Computed values

YCuSe2 (P3m1); PET-OMAD-S (machine-learned potential); cell volume per atom 22 Å3/atom
Na2CdSiS3Te (Cm); r2SCAN+SOC; cell volume per atom 25 Å3/atom
NbNiPd (I4mm); SCAN+rVV10; cell volume per atom 14 Å3/atom
YWN3 (R3c), -2% [11-20] uniaxial strain; GGA-PBEsol; cell volume per atom 12 Å3/atom
Y6Al5InO18 (Cm); r²SCAN; cell volume per atom 12 Å3/atom
CrRh (Pmma), at a pressure of 6 GPa; SevenNet-l3i5 (machine-learned potential); cell volume per atom 13 Å3/atom
Zr3Te (Pm-3n); GGA-PBEsol; cell volume per atom 21 Å3/atom
C2HgN2S2 (C2/m), at 1.5 GPa; rVV10; cell volume per atom 18 Å3/atom [expt.: C2HgN2S2 (C2/m) at ambient pressure: volume = 20.12 Å³/atom (diffraction)]
ordered SnSe1.75S0.25 (R3m); r2SCAN+rVV10; cell volume per atom 26 Å3/atom
CaLaAgSe3 (P2_1/m); GGA-PBEsol; cell volume per atom 25 Å3/atom
Zr2Hf3Ir (R-3m); SevenNet-l3i5 (machine-learned potential); cell volume per atom 21 Å3/atom
CdSiN2 (I-42d), at a pressure of 5 GPa; LDA; cell volume per atom 11 Å3/atom
GeSiC (P3m1), at 6 GPa; PET-OMat-S (machine-learned potential); cell volume per atom 13 Å3/atom
Ag2Te2S (C2/m); N12; cell volume per atom 27 Å3/atom
BaSr5SSe3Te2 (Cm), -0.8% uniaxial strain along [100]; SevenNet-0 (machine-learned potential); cell volume per atom 34 Å3/atom
Zr3NbV4Ge4 (I4mm); r2SCAN+D3(BJ)-ATM; cell volume per atom 16 Å3/atom
Ba2FeLi (R3m); PET-OMat-S (machine-learned potential) (remark: not the ground state); cell volume per atom 39 Å3/atom
V2Ru3Cu (P4/mmm); r2SCAN+rVV10; cell volume per atom 13 Å3/atom
MgPt2Al (I4/mmm); MACE-MPA-0 (machine-learned potential); cell volume per atom 15 Å3/atom
Co2PtPdSi2 (P4mm), +1.5% [110] uniaxial strain; GGA-PBEsol; cell volume per atom 12 Å3/atom
Sc3Pd2Ag (P4/mmm); LDA; cell volume per atom 17 Å3/atom
TlAuI2 (C2/m), +0.5% [001] uniaxial strain; GGA-PBEsol; cell volume per atom 39 Å3/atom
Sc3AgZn3Si2 (P-62m); r2SCAN+SOC; cell volume per atom 17 Å3/atom
ordered TiSn0.5Ge0.5O4 (Cmmm); vdW-DF3-opt2; cell volume per atom 11 Å3/atom
WPt (Pmma); HSE06; cell volume per atom 15 Å3/atom
Be4CdTe5 (I-4m2), +0.8% [001] uniaxial strain; HISS; cell volume per atom 25 Å3/atom
CuGa2PSe2 (I-4m2); vdW-DF2; cell volume per atom 25 Å3/atom
hexagonal La2O3 (P-3m1), -1.5% uniaxial strain along [1-100]; HSE06; cell volume per atom 16 Å3/atom [expt.: unstrained La2O3 (Ia-3): volume = 18.62 Å³/atom (diffraction)]
SrZrTeO6 (P312); r²SCAN; cell volume per atom 15 Å3/atom
Pd2B (Pnnm), +1% uniaxial strain along [001]; HSE06; cell volume per atom 13 Å3/atom [expt.: unstrained Pd2B (Pnnm): volume = 12.47 Å³/atom (diffraction)]
ordered TiS1.25Te0.75 (P3m1), -1.2% [11-20] uniaxial strain; LDA; cell volume per atom 20 Å3/atom
ilmenite-type magnesium metagermanate (R-3), -3% [0001] uniaxial strain; rigid-ion Morse (force field); cell volume per atom 10 Å3/atom [expt.: unstrained MgGeO3 (R-3): volume = 9.67 Å³/atom (diffraction)]